## RbKGe2H6 [Pm]
PET-OMat-S+D3(BJ) (machine-learned potential) results
volume per atom: 17.2 Å^3/atom

## MoNiV₂ [P4/mmm, #123]
r2SCAN+rVV10 results
volume per atom: 13.0 Å^3/atom

## SrSnS2 [P21/m]
PBEsol results
volume per atom: 25.6 Å^3/atom

## Cu₂FeNiZr₈ [P422, #89]
MACE-MPA-0 (machine-learned potential) results
volume per atom: 18.9 Å^3/atom

## B₂BaBiO₇Sb [R3, #146]
MACE-MPA-0+D3(BJ) (machine-learned potential) results
volume per atom: 14.3 Å^3/atom

## U3O8 [Cmmm]
SevenNet-l3i5 (machine-learned potential) results
volume per atom: 15.4 Å^3/atom
expt.: U3O8 (C222): volume = 15.08 Å³/atom (diffraction)

## Sn₅Sr [Immm, #71]
PBEsol results
volume per atom: 28.2 Å^3/atom

## BiBr₆Rh [C2, #5]
HSE06+D3 results
volume per atom: 32.4 Å^3/atom

## Sc4O5 [I4/m]
PBEsol results
volume per atom: 11.4 Å^3/atom

## Ir₃W [Pm3̄m, #221]
r2SCAN results
volume per atom: 14.6 Å^3/atom
expt.: Ir3W (P63/mmc): volume = 14.35 Å³/atom (diffraction)

## BaSr5O6 [C2/m]
HSE06 results
volume per atom: 17.9 Å^3/atom

## GeHf₈Ni₃ [P422, #89]
r2SCAN results
volume per atom: 18.1 Å^3/atom

## Ag₂Cl₃Rb [Immm, #71]
r2SCAN+D3(BJ) results
volume per atom: 25.9 Å^3/atom

## ZrTeHI [R3m]
LDA results
volume per atom: 21.8 Å^3/atom

## BaBiClSr [Cm, #8]
HSE06 results
volume per atom: 38.9 Å^3/atom

## In₂Ti₃ [R3̄m, #166]
MACE-MPA-0 (machine-learned potential) results
volume per atom: 18.7 Å^3/atom

## BLiSe₂ [I4̄2d, #122]
MACE-MPA-0 (machine-learned potential) results
volume per atom: 18.1 Å^3/atom

## Cd₂MgS₃ [Immm, #71]
MACE-MPA-0 (machine-learned potential) results
volume per atom: 19.9 Å^3/atom

## GeV [P2₁3, #198]
PBEsol results
volume per atom: 14.0 Å^3/atom

## Ni₂Si₃V [P4̄m2, #115]
PBEsol results
volume per atom: 13.2 Å^3/atom

## La₃Mg₄ [I4/mmm, #139]
MACE-MPA-0 (machine-learned potential) results
volume per atom: 29.8 Å^3/atom

## Cs2Ti2Te3Se [P1]
SevenNet-0 (machine-learned potential) results
volume per atom: 42.3 Å^3/atom

## NbMoSi [Pnma]
r2SCAN results
volume per atom: 15.5 Å^3/atom

## GeLaMg₂Sn [I4mm, #107]
r2SCAN results
volume per atom: 24.6 Å^3/atom

## Co₂IrMoSi₃Ti₂ [Pm, #6]
PET-OMat-S (machine-learned potential) results
volume per atom: 13.4 Å^3/atom

## BeSeTe₃Zn₃ [Cm, #8]
SevenNet-l3i5 (machine-learned potential) results
volume per atom: 26.5 Å^3/atom

## AsNOSi₂ [P2₁, #4]
PBEsol results
volume per atom: 15.5 Å^3/atom

## AgCd₂CuTi₈ [Pmm2, #25]
PET-OMat-S (machine-learned potential) results
remark: doubtful: it relaxed to a cell whose proportions differ from the given one's by over 8%
volume per atom: 17.4 Å^3/atom

## Mo₂Ta₃W₃ [Immm, #71]
PBEsol results
volume per atom: 16.2 Å^3/atom

## Ba₃CaMg [Cmcm, #63]
MACE-MPA-0 (machine-learned potential) results
volume per atom: 48.9 Å^3/atom

## Ag₄LuO₈Sc [I4̄, #82]
SevenNet-0 (machine-learned potential) results
volume per atom: 12.0 Å^3/atom

## AgAsLi₂Se₄ [I4̄2m, #121]
PET-MAD-S 1.6 (machine-learned potential) results
volume per atom: 24.2 Å^3/atom